Calculations on InScN2 (space group I-42d) with PET-OMAD-S (machine-learned potential) (remark: without LO-TO splitting) yield a highest optical phonon frequency at Γ of 599 cm⁻¹. With DFT (r2SCAN), we obtain for δ-WN (space group P-6m2) (remark: without LO-TO splitting) a highest optical phonon frequency at Γ of 481 cm⁻¹. With DFT-PBEsol, we obtain for MgZn3O4 (space group P3m1) (+2.4% biaxial strain in the (11-20) plane, other dimensions held) (remark: without LO-TO splitting) a highest optical phonon frequency at Γ of 553 cm⁻¹. Calculations on SrHfSb₂Te₂ (space group P4mm, No. 99) (biaxial ε∥ = -2.25%, (100) plane) with DFT-PBE (remark: without LO-TO splitting) yield a highest optical phonon frequency at Γ of 150 cm⁻¹. With DFT-PBEsol, we obtain for fcc CrH₂ (remark: not the ground state; without LO-TO splitting) a highest optical phonon frequency at Γ of 1405 cm⁻¹. In experiments on VO2 (low-temperature phase, P21/c), the highest zone-centre phonon is 710 cm⁻¹ (infrared-active, E perpendicular to a_m, infrared spectroscopy). With DFT-PBE, we obtain for rutile VO2 (space group P42/mnm) (remark: without LO-TO splitting) a highest optical phonon frequency at Γ of 660 cm⁻¹. With DFT (LDA), we obtain for α-CoI₂ (remark: not the ground state; doubtful; without LO-TO splitting) a highest optical phonon frequency at Γ of 203 cm⁻¹. In the lab, ScN (Fm-3m) shows a highest zone-centre phonon of 340.7 cm⁻¹ (film, spectroscopic ellipsometry). Calculations on rock-salt ScN (space group Fm3̄m, No. 225) with PW91 (remark: without LO-TO splitting) yield a highest optical phonon frequency at Γ of 282 cm⁻¹. Calculations on Sc₂CaHfO₆ (space group R3, No. 146) with SevenNet-l3i5 (machine-learned potential) (remark: without LO-TO splitting) yield a highest optical phonon frequency at Γ of 632 cm⁻¹. Calculations on Sr₂TiNbO₆ (space group P4/mmm, No. 123) with SevenNet-0 (machine-learned potential) (remark: without LO-TO splitting) yield a highest optical phonon frequency at Γ of 638 cm⁻¹. In experiments on GaSe0.5S0.5 (alloy, layered hexagonal, P63/mmc), the highest zone-centre phonon is 340 cm⁻¹ (Raman spectroscopy). With r²SCAN+rVV10, we obtain for ordered GaSe₀.₅S₀.₅ (space group P6̄m2, No. 187) (remark: without LO-TO splitting) a highest optical phonon frequency at Γ of 352 cm⁻¹. With PET-MAD-S 1.6 (machine-learned potential), we obtain for ScZnAlO₄ (space group R3m, No. 160) (remark: without LO-TO splitting) a highest optical phonon frequency at Γ of 793 cm⁻¹.